Simulation summary

Within r2SCAN+U+rVV10, triclinic rubidium copper mercury chloride RbCu₂HgCl₆ (P1̄) is found to have a 4p orbital population per Rb atom (occupied states) of 6.0, a normalized first moment of the occupied Rb 4p projected density of states about the VBM of -10.22 eV, a 3d orbital population per Cu atom (occupied states) of 9.6, a normalized first moment of the occupied Cu 3d projected density of states about the VBM of -2.78 eV, a 5d orbital population per Hg atom (occupied states) of 9.9 and a normalized first moment of the occupied Hg 5d projected density of states about the VBM of -6.85 eV.
monoclinic GeSi₂O₆ (C2/c) was studied in r2SCAN, where its slope of E_g versus pressure equals 2.9 meV/GPa, its calculated derivative of the band gap with respect to ln V equals -0.06 eV and its hydrostatic bulk modulus equals 22.1 GPa.
Within HSE06, orthorhombic cesium bromide CsBr₃ (Pnma) is found to have a calculated minimum vertical gap between the valence and conduction bands of 3.36 eV and a calculated band gap with SOC of 3.19 eV.
Within r2SCAN+rVV10, triclinic lithium cerium tin chloride Li₂CeSnCl₈ (P1̄) is found to have an electron DOS mass m_de of 37 mₑ, an effective density of states in the conduction band at 300 K of 5.7e+21 cm^-3, an energy separation between the two lowest conduction bands of 0.12 eV, a hole mass of 4.2 mₑ, a density-of-states mass m_d* for holes of 6.6 mₑ and a N_v at 300 K of 4.2e+20 cm^-3.
Within r2SCAN+rVV10 shifted to the HSE06 gap, Rb2Er2PaS6 (C2/m) is found to have a n(0) of 2.10, a high-frequency dielectric constant ε_∞ of 4.41, a n at 589 nm of 2.39, a Δn (long-wavelength limit) of 0.164, an optical anisotropy Δn (589 nm) of 0.475 and a direct absorption onset at α = 1 μm⁻¹ of 2.02 eV.
Li2CuP4O12 (P-1) was studied in HSE06, where its calculated minimum vertical gap between the valence and conduction bands equals 4.71 eV.
orthorhombic potassium palladium selenide K₂PdSe₂ (Immm) was studied in r2SCAN+rVV10, where its m_h* along a equals 0.91 mₑ, its effective hole mass parallel to b equals 2.5 mₑ and its hole effective mass along the c axis equals 12 mₑ.
Within r2SCAN+rVV10, tetragonal Ag₃Ga₃SiSe₈ (P4̄) is found to have a Si–Se nearest-neighbor distance of 2.29 Å, a Ga–Se nearest-neighbor distance of 2.41 Å and an Ag–Se nearest-neighbor distance of 2.63 Å.
Within r2SCAN, triclinic RbSb₂(PO₄)(SO₄)₂ (P1̄) is found to have a V_zz(Rb) of 1.40 ×10²¹ V/m², a (V_xx − V_yy)/V_zz at the Rb site of 0.68, a modulus of the rubidium nuclear quadrupole coupling e²Qq/h of 4.53 MHz, a Rb NQR frequency ν_NQR (highest line) of 2.44 MHz, a V_zz(P) of -0.23 ×10²¹ V/m² and a (V_xx − V_yy)/V_zz at the P site of 0.68.
Within r2SCAN+rVV10, triclinic C₁₆H₈Cl₂Cu₂N₄O₂ (P1̄) is found to have a mean atomic volume of 10.2 A^3/atom. Experiment gives it a volume of 10.80 Å³/atom (291 K, diffraction).
hexagonal SrAg₆In₄ intermetallic (P6̄) was studied in r2SCAN, where its bare conduction-electron plasma energy E_p equals 5.51 eV, its minimum principal-axis bare plasma energy ħω_p,min equals 5.09 eV, its ħω of the lowest plasmon equals 8.70 eV, its −ε′/ε″ (633 nm) equals 1.5, its solar-weighted absorptance of an optically thick sample equals 24 % and its T_lum (film thickness 10 nm) equals 36 %.
Within r2SCAN+rVV10, LiBaLaCl6 (P-31c) is found to have an energy above the ground-state hull of 112 meV per atom, a cohesion energy of 4.42 eV atom⁻¹ and a theoretical density of 3.02 g/cc.